First-principles data

HSE06 hybrid DFT run on cubic Mg6Bi2AsN (space group Fm-3m, no. 225) finished: theoretical direct gap E_g^dir = 0.75 eV, theoretical E_gap with SO coupling = 0.33 eV, theoretical min. direct gap (incl. SOC) = 0.33 eV
HSE06 hybrid DFT run on monoclinic SiTeI (space group C2/m, no. 12) finished: theoretical direct gap E_g^dir = 1.80 eV, theoretical E_gap with SO coupling = 1.74 eV, theoretical min. direct gap (incl. SOC) = 1.74 eV
HSE06 hybrid DFT run on triclinic BaBi6O4(PO4)4 (space group P-1, no. 2) finished: theoretical direct gap E_g^dir = 5.01 eV, theoretical E_gap with SO coupling = 4.36 eV, theoretical min. direct gap (incl. SOC) = 4.45 eV
HSE06 hybrid DFT run on monoclinic Ba2As3 (space group P21/c, no. 14) finished: theoretical direct gap E_g^dir = 1.28 eV, theoretical E_gap with SO coupling = 1.18 eV
HSE06 hybrid DFT run on Zr2Ni2GaSb (space group I-42d) finished: theoretical direct gap E_g^dir = 0.70 eV, theoretical E_gap with SO coupling = 0.70 eV, theoretical min. direct gap (incl. SOC) = 0.70 eV
HSE06 hybrid DFT run on monoclinic K3NpCl6 (space group P21/c, no. 14) finished: theoretical direct gap E_g^dir = 3.82 eV
r2SCAN+rVV10 run on Rb4OICl (space group Cmcm) finished: theoretical direct gap E_g^dir = 0.99 eV, theoretical E_gap with SO coupling = 0.99 eV
HSE06 hybrid DFT run on Ca2CdO2Cl2 (space group C2/m) finished: theoretical direct gap E_g^dir = 5.01 eV, theoretical E_gap with SO coupling = 4.88 eV
GW (G0W0@r2SCAN) run on rhombohedral Ba2SrTeO6 (space group R-3, no. 148) finished: theoretical direct gap E_g^dir = 6.17 eV, VBM quasiparticle weight Z = 0.77, quasiparticle renormalization factor Z at the CBM = 0.83, theoretical E_gap with SO coupling = 6.05 eV, theoretical min. direct gap (incl. SOC) = 6.18 eV
r2SCAN+rVV10 run on monoclinic Sr2LaInSe4 (space group P2/m, no. 10) finished: theoretical direct gap E_g^dir = 0.81 eV
GW (G0W0@r2SCAN) run on monoclinic sodium stannate (Na2SnO3) (space group C2/c, no. 15) finished: theoretical direct gap E_g^dir = 5.35 eV, VBM quasiparticle weight Z = 0.77, quasiparticle renormalization factor Z at the CBM = 0.84, theoretical E_gap with SO coupling = 5.28 eV, theoretical min. direct gap (incl. SOC) = 5.35 eV [experiment: band gap 4.2 eV (powder, diffuse reflectance at room temperature)]
HSE06 hybrid DFT run on Rb3CdF6 (space group P21/c) finished: theoretical direct gap E_g^dir = 0.52 eV
HSE06 hybrid DFT run on orthorhombic gadolinium titanate (Gd2Ti2O7) (space group Cmc21, no. 36) finished: theoretical direct gap E_g^dir = 5.03 eV [experiment: Gd2Ti2O7 (cubic pyrochlore, Fd-3m): band gap 3.5 eV]
HSE06 hybrid DFT run on monoclinic Ag3Mg2P5O16 (space group P2/c, no. 13) finished: theoretical direct gap E_g^dir = 4.64 eV, theoretical E_gap with SO coupling = 4.41 eV
HSE06 hybrid DFT run on tetragonal CsTlOsO4 (space group I-4, no. 82) finished: theoretical direct gap E_g^dir = 2.57 eV, theoretical E_gap with SO coupling = 2.53 eV, theoretical min. direct gap (incl. SOC) = 2.53 eV
HSE06 hybrid DFT run on Na2Pb(BO3)2 (space group R-3) finished: theoretical direct gap E_g^dir = 3.86 eV, theoretical E_gap with SO coupling = 3.20 eV, theoretical min. direct gap (incl. SOC) = 3.87 eV
HSE06 hybrid DFT run on KPbCoBr5 (space group C2/c) finished: theoretical direct gap E_g^dir = 3.43 eV, theoretical E_gap with SO coupling = 3.25 eV
HSE06 hybrid DFT run on rhombohedral PaOSCl (space group R3m, no. 160) finished: theoretical direct gap E_g^dir = 3.01 eV, theoretical E_gap with SO coupling = 2.48 eV, theoretical min. direct gap (incl. SOC) = 2.79 eV
HSE06 hybrid DFT run on LiCuI2 (space group I-42d) finished: theoretical direct gap E_g^dir = 3.79 eV, theoretical E_gap with SO coupling = 3.57 eV, theoretical min. direct gap (incl. SOC) = 3.57 eV
r2SCAN+rVV10 run on tetragonal Ga2PoSe4 (space group I4/m, no. 87) finished: theoretical direct gap E_g^dir = 1.93 eV, theoretical E_gap with SO coupling = 1.69 eV
r2SCAN meta-GGA run on L21 Fe2TiGe finished: theoretical direct gap E_g^dir = 0.56 eV
HSE06 hybrid DFT run on tetragonal Li2LaPrO2Te2 (space group P4mm, no. 99) (remark: 4f levels left out) finished: theoretical direct gap E_g^dir = 3.05 eV, theoretical E_gap with SO coupling = 2.48 eV, theoretical min. direct gap (incl. SOC) = 2.79 eV
HSE06 hybrid DFT run on tetragonal ordered Cs2Te0.5S0.5 (space group P4/mmm, no. 123) finished: theoretical direct gap E_g^dir = 2.67 eV, theoretical E_gap with SO coupling = 2.54 eV, theoretical min. direct gap (incl. SOC) = 2.54 eV
HSE06 hybrid DFT run on tetragonal Nb2Ir2InSb (space group I-42d, no. 122) finished: theoretical direct gap E_g^dir = 0.97 eV, theoretical E_gap with SO coupling = 1.00 eV, theoretical min. direct gap (incl. SOC) = 1.00 eV